DFT results

Crystal  Space group  Case  Theory  Result  observed
lithium bisulfide  Pmc2_1, #26  -  DFT (PBEsol)  cell volume per atom 15 Å³/atom  volume = 15.81 Å³/atom (diffraction)
B2CoMn  Pmc2_1, #26  under 6 GPa  DFT (PBEsol)  lattice parameter a 2.981 Å; b lattice parameter 3.931 Å; unit cell dimension c 5.235 Å; theoretical density 7.335 g/cc; average nearest-neighbor distance ⟨dNN⟩ 1.946 Å; minimum first-shell coordination distance d_min of Co 2.074 Å  -
SbAs3Te6  P21/m  -  PET-MAD-S 1.6 (machine-learned potential)  bulk modulus 14 GPa  -
AgCu2Ni  P2/m, #10  -  EAM (force field)  lowest Γ-point phonon frequency excluding acoustic modes (imaginary reported as negative) 35.58 cm-1  -
Pb3ZnS4  P-43m  -  HSE06 hybrid DFT  theoretical band gap 0.8 eV  -
IrLiSnZr  P-43m, #215  -  PET-OMAD-S (machine-learned potential)  cell volume per atom 17 Å³/atom  -
MoCu2B4  Immm  -  PBEsol+DMFT  largest long-lived d-shell local moment in the paramagnetic state 0.195 μB; largest instantaneous d-electron local moment 1.739 μB; quasiparticle mass enhancement 1.069  -
Fe2Ge2Yb  I4/mmm, #139  ferromagnetic (001) sheets with alternating magnetization  DFT (PBEsol)  total magnetic moment per atom 0.0 μB/atom  -